DFT results

| crystal | space group | case | method | remark | result | experiment |
|---|---|---|---|---|---|---|
| FeNi3 | R-3m | at 3 GPa | PBEsol | - | density of electronic states g(E) within roughly 0.2 eV on either side of the Fermi level 1.212 states/eV per atom; ⟨vF⟩ 2.697 10⁵ m/s; degree of spin polarisation around EF -62.01 %; largest local magnetic moment (spin contribution) 2.325 μ_B | FeNi3 (Cu3Au type (L1_2), Pm-3m) at ambient pressure: ordered moment = 2.97 μB (for Fe, 298 K, neutron diffraction and magnetization) |
| Fe5CdO8 | F-43m | - | PET-OMat-S (machine-learned potential) | - | atomic volume 12 Å^3/atom | - |
| ZnCaPI | R3m | - | HSE06@PBE | - | theoretical minimum direct band gap 2.540 eV | - |
| HfZrN2 | P-6m2 | +3% biaxial strain in the (11-20) plane | PBE | doubtful | ⟨vF⟩ 4.542 10⁵ m/s; E_strained − E_unstrained 34.02 meV/atom | - |
| GaInSe2 | - | freestanding sheet | revPBE | doubtful | electron affinity 4.3 eV | - |
| NbTaNa2O6 | R3 | - | PBE0@PBE | - | theoretical minimum direct band gap 5.247 eV | - |
| Sn7Ni2Fe | Fmm2 | - | PBE | - | largest local magnetic moment (spin contribution) 1.150 μ_B | - |
| MoSeTe | P-3m1 | - | PBE+D3(BJ) | - | theoretical E_gap 0.3 eV | - |
| Be2CsBO3F2 | R32 | - | PBE | - | atomic volume 14 Å^3/atom | volume = 13.58 Å³/atom (293 K, diffraction) |
| dhcp aluminum | P6_3/mmc | +3% biaxial strain parallel to (0001) | PBE | - | atomic volume 17 Å^3/atom | unstrained Al (Fm-3m): volume = 16.60 Å³/atom (diffraction) |
| CuNiIr | Fmm2 | - | PET-OMat-S (machine-learned potential) | without LO-TO splitting | top zone-centre optical mode 250 cm-1 | - |
| Mn2AsBr | P3m1 | fixed Mn2PBr cell | TPSS | - | total magnetic moment per atom 0.0 Bohr magnetons per atom | - |
| zincblende silicon carbide | - | -2% biaxial strain parallel to (111) | PBE | - | static dielectric constant 10 | unstrained SiC (zincblende, F-43m): static permittivity = 9.72 (low frequency) |
| In2Si2O7 | C2/m | +2.25% biaxial strain in the (100) plane, other dimensions held | PBE+D3(BJ) | - | E_strained − E_unstrained 11.88 meV/atom; mean biaxial stress (tension positive) 6.555 GPa | - |
| SnGeO4 | Cmmm | +1% biaxial strain parallel to (001) | r2SCAN | - | theoretical E_gap 1.6 eV | - |
| ZnMnMg6O8 | P4/mmm | - | PBE+U | - | largest local magnetic moment (spin contribution) 4.590 μ_B | - |
| InGa2P3 | Imm2 | at 8 GPa | PBEsol | - | cell length a 3.823 Å; b-axis length 11.51 Å; lattice constant c 5.443 Å; density 4.817 g/cm³; avg. NN distance rNN 2.316 Å; shortest center-to-vertex distance in the Ga coordination polyhedron 2.287 Å | - |
| lanthanum yttrium oxide | P3m1 | +2.25% biaxial strain parallel to (10-10) | HSE06@PBE | - | theoretical E_gap 5.9 eV | - |
| Na4SbTaAs4 | I222 | - | PBE | - | atomic volume 29 Å^3/atom | - |
| LuLaIr6B4 | P6/mmm | - | PBE | - | formation energy -0.6 eV atom⁻¹ | - |
| GaInAsSb | Pmm2 | - | LDA | - | elastic Debye temperature θD 249.9 K | - |
| CoPdB2 | I-4m2 | - | PET-OMat-S (machine-learned potential) | - | bulk modulus B 234 GPa | - |
| indium | R-3m | - | optB88-vdW | - | atomic volume 29 Å^3/atom | In (I4/mmm): volume = 25.49 Å³/atom (diffraction) |
| In2SnTe4 | - | freestanding sheet | WC | - | density of electronic states g(E) within roughly 0.2 eV on either side of the Fermi level 0.256 states/eV per atom | - |